According to DFT (PBE), a two-dimensional crystal of platinum(IV) selenide (PtSe2) (remark: without LO-TO splitting) has an ω_max(Γ) of 223 1/cm.
At the DFT (PBE) level, TiZrBa2O6 (Fm-3m) (remark: without LO-TO splitting) shows an ω_max(Γ) of 749 1/cm.
According to MACE-MPA-0 (machine-learned potential), Na3AgO2 (R-3m) (remark: without LO-TO splitting) has an ω_max(Γ) of 468 1/cm.
At the PET-OMat-S (machine-learned potential) level, Nb3W (P4/mmm) (+1.6% biaxial strain in the (100) plane) (remark: without LO-TO splitting) shows an ω_max(Γ) of 235 1/cm.
At the DFT (r2SCAN) level, zinc-blende gallium mononitride (remark: without LO-TO splitting) shows an ω_max(Γ) of 548 1/cm. Measurements on it find a highest zone-centre phonon of 552 cm⁻¹.
According to rVV10, PtZrS4 (C2/m) (+0.8% uniaxial strain along [001]) (remark: without LO-TO splitting) has an ω_max(Γ) of 329 1/cm.
According to DFT (PBEsol), FeSi-type cobalt monosilicide (+3.6% biaxial strain in the (001) plane) (remark: without LO-TO splitting) has an ω_max(Γ) of 429 1/cm. Experiment gives unstrained CoSi (P213) a highest zone-centre phonon of 420 cm⁻¹ (single crystal, infrared reflectivity).
According to DFT (PBE), MnP-type NiSi (Pnma) (remark: without LO-TO splitting) has an ω_max(Γ) of 398 1/cm. In experiments on NiSi (Pnma), the highest zone-centre phonon is 398 cm⁻¹ (film, Raman scattering at room temperature).
At the SevenNet-l3i5 (machine-learned potential) level, a two-dimensional crystal of chromic chloride (CrCl3) (+3% biaxial strain in its plane) (remark: without LO-TO splitting) shows an ω_max(Γ) of 369 1/cm.
At the SevenNet-l3i5 (machine-learned potential) level, YLuF6 (P2/m) (remark: without LO-TO splitting) shows an ω_max(Γ) of 460 1/cm.
According to DFT (PBE), ordered Mg0.5Zn0.5O (R3m) (-1.2% uniaxial strain along [11-20]) (remark: without LO-TO splitting) has an ω_max(Γ) of 530 1/cm.
According to DFT (PBEsol), CoMnF2Cl2 (Cmmm) (remark: without LO-TO splitting) has an ω_max(Γ) of 392 1/cm.
At the DFT (PBEsol) level, ordered CoGa0.5Al0.5 (P4/mmm) (+2% uniaxial strain along [110]) (remark: without LO-TO splitting) shows an ω_max(Γ) of 365 1/cm.
At the DFT (PBE) level, gamma′-Co3Nb (-3% biaxial strain in the (001) plane, other dimensions held) (remark: without LO-TO splitting) shows an ω_max(Γ) of 296 1/cm.
At the DFT (PBE) level, TiSiC2 (P6_3mc) (-4.5% uniaxial strain along [1-100], other dimensions held) (remark: without LO-TO splitting) shows an ω_max(Γ) of 818 1/cm.
At the SevenNet-0 (machine-learned potential) level, MnOsSn (P63/mmc) (remark: without LO-TO splitting) shows an ω_max(Γ) of 202 1/cm.
At the DFT (PBEsol) level, B2 W0.5Mo0.5 (-1.5% uniaxial strain along [111]) (remark: without LO-TO splitting) shows an ω_max(Γ) of 198 1/cm.
According to SevenNet-l3i5 (machine-learned potential), PbTiBa2O6 (Fm-3m) (remark: without LO-TO splitting) has an ω_max(Γ) of 687 1/cm.
According to DFT (PBEsol), calcium nitride bromide (Ca2NBr) (R-3m) (remark: without LO-TO splitting) has an ω_max(Γ) of 412 1/cm.
At the DFT (PBE) level, CuAu-type In0.5Ga0.5As (remark: without LO-TO splitting) shows an ω_max(Γ) of 224 1/cm.
According to SCC-DFTB (tight binding), elemental silicon-XII (remark: without LO-TO splitting) has an ω_max(Γ) of 484 1/cm. In the lab, Si (Fd-3m) shows a highest zone-centre phonon of 520 cm⁻¹ (Raman scattering).
According to RPBE, Ca3CTe (Pm-3m) (remark: without LO-TO splitting) has an ω_max(Γ) of 317 1/cm.
According to PET-OMat-S (machine-learned potential), PbSi4C5 (R3m) (remark: without LO-TO splitting) has an ω_max(Γ) of 903 1/cm.
At the PET-OMat-S+D3(BJ) (machine-learned potential) level, ordered In0.5Ga0.5Se (P6_3mc) (-0.5% biaxial strain in the (0001) plane) (remark: without LO-TO splitting) shows an ω_max(Γ) of 263 1/cm.